As measured, MgGeO3 (Pbca) has an optical gap of 5.68 eV (polycrystal, 295 K, diffuse reflectance).
Q: What does DD-r²SCANH give for orthorhombic perovskite MgGeO$_3$?
A: The theoretical bandgap is 6.38 eV.

Task: estimate the DFT-PBEsol result for RbMgSb (P4/nmm).
Answer: theoretical bandgap 1.09 eV

Q: What does HSE12s give for ZrMoSi4C6 (Pmm2)?
A: The theoretical bandgap is 0.00 eV.

Q: What does hybrid DFT (HSE06) give for AgIn$_2$NiBiSb (C2) (at 8 gigapascals)?
A: The theoretical bandgap is 0.00 eV.

Task: estimate the HISS+SOC result for KRbAl$_2$Se$_4$ (Pm) (using the KRbAl$_2$S$_4$ cell parameters).
Answer: theoretical bandgap 4.12 eV

Task: estimate the MS-B86bl result for Cu2TiSTe2 (C2/m) (remark: doubtful: the gap is so narrow that the bands may be crossed or inverted).
Answer: theoretical bandgap 0.12 eV

Task: estimate the hybrid DFT (HSE06) result for ZrCuSiAs-type CeCuOSe (P4/nmm) (using the CeCuOTe cell parameters) (remark: doubtful).
Answer: theoretical bandgap 2.08 eV

Task: estimate the hybrid DFT (HSE06) result for Hf2CCd (R3m).
Answer: theoretical bandgap 0.00 eV